Calculated properties

compound & space group & system & experimental value & theory & remark & result \\
\hline
TaMo$_{2}$S$_{6}$ & Cm, No. 8 & - & - & OFR2 & - & electronic density of states near the Fermi level (within about 0.4 eV) 0.301 states/eV per atom \\
Cs$_{2}$AgBiCl$_{6}$ (cesium silver bismuth chloride) & I4/m, No. 87 & (100) slab, film 11.3 angstroms in thickness & - & PBEsol & - & avg. NN distance r$_{NN}$ 2.753 Å; vertical distance between the film's topmost and bottommost nuclei 10.47 Å; minimum atomic pair distance r$_{min}$ 2.426 Å \\
Y$_{5}$Bi$_{4}$Sb & Immm, No. 71 & - & - & WC & - & electronic density of states near the Fermi level (within about 0.4 eV) 0.175 states/eV per atom \\
B1 cadmium selenide & - & Zn$_{Cd}$ defect, 1/16 substitution & - & HSE06 & - & substitution energy E$_{sub}$ 0.14 eV \\
Cu6InSn & P-6m2 & (11-20) surface, 13.6 Å film & - & BEEF-vdW & doubtful: it includes the strain energy of another functional's geometry & surface formation energy 0.98 J/m² \\
Ba$_{5}$Bi$_{2}$P & P$\bar{1}$, No. 2 & v$_{Ba}^{0}$ defect (13-fold site), 32-atom host supercell & - & r2SCAN+SOC & - & electronic density of states near the Fermi level (within about 0.4 eV) 0.384 states/eV per atom \\
KInCl$_{3}$ & R3, No. 146 & - & - & PBEsol & - & elastic stiffness constant C$_{13}$ 15.55 GPa; elastic stiffness constant C$_{33}$ 18.76 GPa; elastic stiffness constant C$_{44}$ 8.98 GPa; Hill-averaged Poisson ratio 0.356 \\
Cd$_{3}$AlGa$_{2}$Bi$_{3}$Te$_{3}$ & Cm, No. 8 & - & - & HISS & - & mixing energy relative to CdAlBiTe and CdGaBiTe in the R3m structure 1.398 meV per atom \\
Au$_{15}$AgIn$_{4}$ & P4/mmm, No. 123 & - & - & r²SCAN & - & electronic density of states near the Fermi level (within about 0.4 eV) 0.312 states/eV per atom \\
ε-indium monoselenide & P$\bar{6}$m2, No. 187 & - & band gap = 1.31 eV (4 K, near-band-edge photoluminescence peak) & r2SCAN+D3(BJ)-ATM & - & computed maximum bandgap in the neighbourhood of the Fermi energy 0.843 eV; computed E$_{gap}$ (HOMO-LUMO) 0.843 eV \\
CsRbTe & P4/nmm & - & - & GW (G0W0@HSE06) & - & computed band gap 3.35 eV \\
ZnGeO$_{3}$ (zinc metagermanate) & Pnma, No. 62 & Se$_{Zn}$ defect, 1/8 substitution & - & PBEsol & - & substitution energy E$_{sub}$ 4.37 eV \\
MnRuNiAl & F-43m & (110) surface, 8.2 Å film & - & HSE06 & - & magnetic moment per atom 1.15 Bohr magnetons per atom \\
TiCuAl$_{6}$ & P4/mmm, No. 123 & W$_{Ti}$ defect, 1/4 substitution & - & r²SCAN & - & substitution energy E$_{sub}$ 1.32 eV \\
Pt2AgIrCu4Al12 & Cm & - & - & PBEsol & - & ρ$_{calc}$ 6.859 g/cm^3; avg. NN distance r$_{NN}$ 2.487 Å; lattice parameter along the a axis 21.55 Å; b lattice parameter 4.175 Å; lattice parameter c 7.242 Å; angle β between the conventional lattice vectors a and c 109.5 degrees \\
Cr$_{2}$Pd$_{4}$AgAu & I4/mmm, No. 139 & - & - & PET-OMat-S (machine-learned potential) & - & atomic volume 15.6 Å³/atom \\
Mg$_{3}$Zn$_{8}$Al & R3m, No. 160 & Ca$_{Mg}$ defect (next to 1 Al, 3 Mg and 12 Zn), 8.33% Ca substitution & - & r²SCAN & - & lattice parameter along the a axis 5.163 Å; lattice parameter c 25.03 Å; mean dopant-site bond length (CN = 16) 3.112 Å; relative variation of the volume per atom 1.384 % \\
Zr$_{6}$CuTe$_{2}$(10$\bar{1}$0) slab & P$\bar{6}$2m, No. 189 & film 19.7 angstroms in thickness & - & PBEsol & - & electronic density of states near the Fermi level (within about 0.2 eV) 0.990 states/eV per atom \\
NbMo$_{2}$(001) slab & I4/mmm, No. 139 & film 19.1 angstroms in thickness & - & PBEsol & - & surface formation energy 3.99 J/m² \\
SrYZn$_{2}$Ga$_{2}$ & P$\bar{3}$m1, No. 164 & - & - & WC & - & electronic density of states near the Fermi level (within about 0.2 eV) 0.404 states/eV per atom \\
Bi$_{2}$Sb$_{2}$Ga$_{2}$Te$_{9}$ & - & two-dimensional crystal & - & r²SCAN & - & electron affinity χ 4.23 eV \\
PuOs$_{2}$Si$_{2}$ & I4/mmm, No. 139 & - & - & HSE06 & - & electronic density of states near the Fermi level (within about 0.2 eV) 0.421 states/eV per atom; spin polarization around the Fermi energy 3.54 %; maximum site-projected spin moment 4.802 μ_B \\
Ag3P11 & Cm & Sn substituting for P (site 5 of 7), 1 in 22 & - & r2SCAN+rVV10 & doubtful: it includes the strain energy of another functional's geometry & substitution energy E$_{sub}$ 0.73 eV \\
La2RuPd & Fm-3m & - & - & r2SCAN+SOC & - & electronic density of states near the Fermi level (within about 0.2 eV) 0.568 states/eV per atom; mean Fermi velocity ⟨v$_{F}$⟩ 3.819 10⁵ m/s \\